First-principles data

ordered GaP₀.₅As₀.₅ [No. 26]
functional: evGW0@r2SCAN
theoretical electronic band gap: 1.82 eV
experiment: GaP0.5As0.5 (alloy, F-43m): band gap 2.0 eV (300 K)

F1 Ga1 Mo1 O4 (001) surface [No. 129], 8.0-Å-thick slab
functional: HSE06
theoretical electronic band gap: 4.73 eV

O8 Sn1 Ti1 Zr2 [No. 51]
functional: DD-RSH-CAM
theoretical electronic band gap: 4.91 eV

Zr4NbC4 [I4/m], (001) surface, 7.0 Å film
functional: HSE12s
theoretical electronic band gap: 0.00 eV

Cr1 Se8 V3 [No. 166]
functional: HSE03
theoretical electronic band gap: 0.00 eV

AuCu3-type UIr₃ (111) surface, 4.6-Å-thick slab
functional: PBEsol
theoretical electronic band gap: 0.00 eV
experiment: bulk UIr3 (AuCu3 type, Pm-3m): band gap 0 eV (a metal, no gap)

Co4 Mo1 Nb1 Ti6 [No. 139]
functional: HSE06
theoretical electronic band gap: 0.00 eV

Na4TlI5 [Immm]
functional: PBEsol
theoretical electronic band gap: 2.95 eV

trinickel phosphide (Ni₃P) [No. 63], (001) surface, 6.6-Å-thick slab
functional: LDA
theoretical electronic band gap: 0.00 eV
experiment: bulk Ni3P (I-4): band gap 0 eV (a metal, no gap)

ordered Zn₀.₁₂₅Hg₀.₈₇₅Se₀.₂₅Te₀.₅S₀.₂₅ [No. 1]
functional: HSE06
theoretical electronic band gap: 0.56 eV

GaAl2AsSb2 [I-4m2], (100) surface, 6.4 Å film
functional: r²SCAN
theoretical electronic band gap: 0.19 eV

As1 Ge1 Y2 (010) surface [No. 63], 11.1-Å-thick slab
functional: mBEEF
theoretical electronic band gap: 0.00 eV

Mg2Ir3Zn3 [Amm2], (010) surface, 5.9 Å film
functional: r²SCAN
theoretical electronic band gap: 0.00 eV

Cd1 O6 Te1 Ti1 (112̄0) surface [No. 149], 7.7-Å-thick slab
functional: GW (G0W0 from PBEsol)
theoretical electronic band gap: 4.22 eV

ordered Ba₂Zn₀.₂₅Hg₀.₇₅As₀.₅P₁.₅ [No. 1]
functional: PBEsol
theoretical electronic band gap: 0.29 eV

H6 Sn1 Sr1 [No. 148]
functional: HSE03
theoretical electronic band gap: 1.78 eV

Ru1 Ta1 Ti4 (010) surface [No. 12], 8.9-Å-thick slab
functional: vdW-DF3-opt1
theoretical electronic band gap: 0.00 eV

In1 Rh3 (100) surface [No. 59], 6.8-Å-thick slab
functional: HSE12
theoretical electronic band gap: 0.00 eV

bismuth selenide (Bi₂Se₃) [No. 167]
functional: GLLB-SC
theoretical electronic band gap: 1.58 eV
experiment: Bi2Se3 (tetradymite type, R-3m): band gap 0.28 eV

hcp erbium
functional: PBEsol
theoretical electronic band gap: 0.00 eV
experiment: band gap 0 eV (a metal, no gap)

Mg3RhAg2 [P4/mmm], (101) surface, 9.1 Å film
functional: WC
theoretical electronic band gap: 0.00 eV

Al2 Co1 Ni2 Ti1, slab model of the (010) surface, thickness: approx. 12 Å, indexing: ordered cell, substitution: Ge for outermost Al
functional: HSE06
theoretical electronic band gap: 0.00 eV

SrPb3Ba2B2N6 [I4mm]
functional: HSE06
theoretical electronic band gap: 0.77 eV

Cu1 Ga1 Pt2 Sr1 (100) surface [No. 119], 8.3-Å-thick slab
functional: HSE06
theoretical electronic band gap: 0.00 eV

Ge1 La4 Sb1 (001) surface [No. 11], 8.6-Å-thick slab
functional: HSEsol
theoretical electronic band gap: 0.00 eV

Mo4 Ta1 W5 [No. 123]
functional: HSE06
theoretical electronic band gap: 0.00 eV

Ge1 Ni1 Ta1 [No. 62]
functional: HSE06
theoretical electronic band gap: 0.00 eV

Pt3 Ti2 Zn2 (0001) surface [No. 166], 19.9-Å-thick slab
functional: LDA
theoretical electronic band gap: 0.00 eV

Ag1 Bi1 Sn2 (001) surface [No. 63], 12.8-Å-thick slab
functional: r²SCAN
theoretical electronic band gap: 0.00 eV

TiW2Mn [F-43m]
functional: optB86b-vdW
theoretical electronic band gap: 0.00 eV

Li2CdSiTe4 [I-42m]
functional: r²SCAN
theoretical electronic band gap: 1.65 eV

YbVO4 [I41/amd], (100) surface, 3.5 Å film
functional: HSE06
theoretical electronic band gap: 4.18 eV
experiment: bulk YbVO4 (I41/amd): band gap 3.79 eV (optical absorption)